First-principles data

- ordered Sn₀.₅Ge₀.₅Te₂ [P4̄2c]: TASK theoretical E_gap 0.00 eV
- LaTiNO2 [I212121]: r²SCAN+rVV10 theoretical E_gap 1.59 eV
- Y2NiGe [Amm2]: HSE06 hybrid DFT theoretical E_gap 0.00 eV
- ordered In₀.₇₅Ga₀.₂₅BiS [P1]: r²SCAN+D3(BJ) theoretical E_gap 0.74 eV
- Ir4NbV3 [I4/mmm]: r²SCAN+rVV10 theoretical E_gap 0.00 eV
- Al2 Ni1 S4 [C2/m], cell parameters taken from NiGa₂S₄: optB86b-vdW theoretical E_gap 0.19 eV
- Cs2 F6 Rb1 Rh1 [R3̄], +2.25% [112̄0]/[0001] shear strain: DD-r²SCANH theoretical E_gap 8.04 eV
- Ag2 Ba1 S3 Se1 Si1 [Cm]: HSE06 hybrid DFT theoretical E_gap 1.85 eV
- HfTi2Si6 [C222]: HSE06 hybrid DFT theoretical E_gap 0.00 eV
- ZrAgZn4 [F-43m]: HSE06 hybrid DFT theoretical E_gap 0.00 eV
- In4 P4 Se1 Zn1 [R3m]: DD-r²SCANH+SOC theoretical E_gap 1.45 eV
- ordered Mg₀.₅Zn₀.₅O [I4₁/amd], -1.5% biaxial strain parallel to (001): evGW@r²SCAN theoretical E_gap 5.01 eV; vs measured: Mg0.5Zn0.5O (alloy, P63mc): band gap = 4.5 eV (film)
- KInC2O6 [R-3], +1.6% biaxial strain in the (0001) plane, other dimensions held: evGW0@r²SCAN theoretical E_gap 6.75 eV
- Cd1 Cs1 Na1 Se2 [I4̄m2]: PBEsol+D3 theoretical E_gap 1.32 eV
- Ba1 F1 La1 S2 [P4/nmm], +1% biaxial strain parallel to (100): HSE06 hybrid DFT theoretical E_gap 1.31 eV
- chalcopyrite CuGaSe₂, +1% biaxial strain parallel to (100): HSE06 hybrid DFT theoretical E_gap 1.33 eV; vs measured: unstrained CuGaSe2 (I-42d): band gap = 1.68 eV (bulk)
- Hf1 Pd1 Sn1 [Cmcm]: HLE17 theoretical E_gap 0.00 eV
- Cr2 Mn1 Mo3 V6 [Cmmm], under uniaxial strain of -1.2% in the [010] direction: HSE06 hybrid DFT theoretical E_gap 0.00 eV
- Ga1 Ir1 Rh1 Zn1 [F4̄3m]: PBEsol+DMFT theoretical E_gap 0.00 eV
- Ni4 Pt1 Zr1 [F4̄3m], at 5 GPa: DFT-LDA theoretical E_gap 0.00 eV
- Ag1 Cu1 P2 Sr2 [P6̄m2]: r²SCAN-L theoretical E_gap 0.29 eV
- ordered TiSi₀.₅Ge₀.₅ [Cmmm]: r2SCAN meta-GGA theoretical E_gap 0.00 eV
- Sb2 Se1 Y3 [P3̄m1]: HSE12s+SOC theoretical E_gap 0.00 eV
- Au1 Bi1 Sn2 [C2/m]: DFT (PBEsol) theoretical E_gap 0.00 eV
- Al1 As1 Ga2 S3 [Cm]: TASK theoretical E_gap 1.91 eV
- ordered WSe₀.₅S₀.₅Te [P1]: r²SCAN+D3(BJ) theoretical E_gap 1.09 eV
- Cl2 Se2 Th1 [C2/m]: optPBE-vdW theoretical E_gap 1.01 eV
- Au1 Hg1 Pd4 Zr2 [Cmmm]: rev-vdW-DF2 theoretical E_gap 0.00 eV
- Rb2SrSe2O8 [R-3m]: WC theoretical E_gap 3.06 eV
- Ba1 N2 Zn2 [P3̄m1]: SCAN theoretical E_gap 1.00 eV
- In5N4P [R3m], -0.75% uniaxial strain along [0001]: DFT (PBEsol) theoretical E_gap 0.00 eV
- Nb2 Pd1 [I4/mcm], -1.6% biaxial strain parallel to (001): DFT (PBEsol) theoretical E_gap 0.00 eV